When HfSe2 (P-3m1) is measured, a = 3.748, c = 6.159 Å (octahedral coordination) and the density is 7.46 g/cm³. According to r²SCAN+D3(BJ), 1T-HfSe2 has a length of lattice vector a of 3.745 Å, a cell length c of 6.198 Å, a density of 7.422 g/cm³, a mean nearest-neighbour distance of 2.662 Å, a shortest Se–neighbor distance in the first coordination shell of 2.662 Å and a first-shell Se bond distance (max.) of 2.662 Å.

According to BLYP, rhombohedral In (R-3m) has a DOS within ~0.4 eV of E_F of 0.656 states/eV per atom.

According to HSE06 hybrid DFT, NiAs-type IrSn has a DOS within ~0.2 eV of E_F of 0.314 states/eV per atom and a mean carrier speed at the Fermi energy of 8.812 10⁵ m/s.

In the lab, WO3 (monoclinic, P21/c) shows a band gap of 2.8 eV. According to M06-SX, monoclinic WO3 (P2_1/c) has a computed minimum direct band gap of 3.731 eV.

At the BEEF-vdW level, hexagonal LiSr2AgAs2 (P-6m2) shows a single-crystal elastic constant C33 of 59.47 GPa, a single-crystal elastic constant C44 of 27.44 GPa, a VRH Poisson's ratio of 0.210, a speed of sound (longitudinal, polycrystalline) of 4.108 km s⁻¹, a v_t (polycrystal) of 2.488 km s⁻¹ and an elastic Debye temperature θ_D of 279.0 K.

At the GGA-PBEsol level, tetragonal Cs3RbTe2 (P-4m2) (-0.75% biaxial strain in the (001) plane) shows a volume per atom of 55 Å3/atom.

According to r²SCAN+D3(BJ), trigonal HgGaSTe (P-3m1) has a formation enthalpy of -0.3 eV atom⁻¹.

In experiments on NiWO4 (P2/c), the ordered moment is 2.25 μB (single crystal, for Ni, single-crystal neutron diffraction). According to DFT-LDA, wolframite NiWO4 (remark: not the ground state) has a largest local magnetic moment (spin contribution) of 1.475 μ_B.

According to GGA-PBEsol, tetragonal RuAl5 (I4/mcm) has a frequency of the lowest Γ-point optical mode (negative values denote imaginary frequencies) of 134.5 cm⁻¹, a phonon resistivity ρ_ph perpendicular to c at T = 300 K of 40.07 uOhm cm, a c-axis ρ_e-ph at 300 K of 46.53 uOhm cm, an electron-phonon interaction constant lambda of 0.468 and an electron mean free path (EMFP) at 300 K of 4.682 nm.

At the DFT-LDA level, trigonal MgCd7Te8 (P3m1) shows a computed minimum direct band gap of 0.731 eV.

According to r2SCAN meta-GGA, orthorhombic CdBe2S2Se (Imm2) (+1.6% uniaxial strain along [100]) has a total (electronic + ionic) dielectric constant of 9.

According to DFT-LDA, tetragonal AgGa4AlTe8 (P-42m) (remark: without LO-TO splitting) has a top zone-centre optical mode of 317 cm⁻¹.

At the PET-OMAD-S (machine-learned potential) level, rhombohedral Ca2SbI (R-3m) shows a K_0 of 27 GPa.

Experimentally, unstrained MoN (hexagonal) has a density of 9.2 g/cm³ (298 K). According to r2SCAN meta-GGA, hexagonal MoN (P6_3/mmc) (-0.5% uniaxial strain along [0001]) has a length of lattice vector a of 2.850 Å, a cell length c of 11.33 Å, a density of 9.162 g/cm³, a mean nearest-neighbour distance of 2.154 Å, a shortest Mo–neighbor distance in the first coordination shell of 2.136 Å and a first-shell Mo bond distance (max.) of 2.208 Å.

At the HSE06 hybrid DFT level, monoclinic RbTlIn2Cl4 (P2/m) (+3.6% biaxial strain in the (010) plane, other dimensions held) shows a computed bandgap energy of 3.1 eV.

According to DFT-LDA, Ba2SeH2 (I4/mmm) has a frequency of the lowest Γ-point optical mode (negative values denote imaginary frequencies) of 77.19 cm⁻¹.

According to DFT-LDA, tetradymite Bi2Te2S (+1.12% shear strain between [1-100] and [0001]) has a strain energy E_s of 0.303 meV atom⁻¹ and a σ_shear of 0.293 GPa.

According to HSE06 hybrid DFT, TiAuZn2 (P4/mmm) has a DOS within ~0.2 eV of E_F of 0.617 states/eV per atom and a mean carrier speed at the Fermi energy of 5.352 10⁵ m/s.

Measurements on Ba3P2 (phase not stated) find a formation enthalpy of -118 kcal/mol (298 K). According to GGA-PBEsol, trigonal Ba3P2 (P-3m1) has a formation enthalpy of -1.0 eV atom⁻¹.

According to DFT-LDA, orthorhombic CaNiO2 (Cmcm) has a DOS within ~0.2 eV of E_F of 0.444 states/eV per atom, a spin polarisation of the electronic states near the Fermi level of -29.11 % and a largest local magnetic moment (spin contribution) of 0.328 μ_B.

According to HSE06 hybrid DFT, monoclinic Cu2CdSiSTe2Se (Cm) (+3.6% shear strain between [100] and [010]) has a frequency of the lowest Γ-point optical mode (negative values denote imaginary frequencies) of 45.29 cm⁻¹.

At the r2SCAN meta-GGA level, cubic Sr2AgAs (Fm-3m) shows a volume per atom of 28 Å3/atom.

According to r²SCAN+rVV10, orthorhombic CoAu5 (Cmmm) (remark: not the ground state) has a volume per atom of 16 Å3/atom.

At the PET-MAD-S 1.6+D3(BJ) (machine-learned potential) level, triclinic Hg2AsI2 (P-1) (at 8 GPa) (remark: without LO-TO splitting) shows a top zone-centre optical mode of 269 cm⁻¹.

At the HSE06 hybrid DFT level, orthorhombic Al3Ga2PAs4 (Imm2) (at 0.5 GPa) shows a first-shell P bond distance (max.) of 2.396 Å and a volumetric change of -0.636 %.

According to r2SCAN meta-GGA, tetragonal Sr2SH2 (I4/mmm) has a computed bandgap energy of 3.0 eV.

According to vdW-DF-C09, trigonal BaInGeH (P3m1) has a formation enthalpy of -0.6 eV atom⁻¹.

At the DFT-LDA level, rhombohedral CdCu3O4 (R3m) shows a DOS within ~0.2 eV of E_F of 0.931 states/eV per atom.

At the HSE06 hybrid DFT level, YScCu4 (C2/m) shows a frequency of the lowest Γ-point optical mode (negative values denote imaginary frequencies) of 87.71 cm⁻¹.

At the r2SCAN meta-GGA level, Ag2CdGeS2TeSe (P1) (remark: doubtful) shows a hole conductivity effective mass (directional harmonic mean) of 0.746 m_e.

According to GGA-PBEsol, hexagonal LiBaBi (P6_3/mmc) has a formation enthalpy of -0.9 eV atom⁻¹.

At the rVV10 level, monoclinic Ge4S5Se3 (Pm) shows a frequency of the lowest Γ-point optical mode (negative values denote imaginary frequencies) of 27.56 cm⁻¹.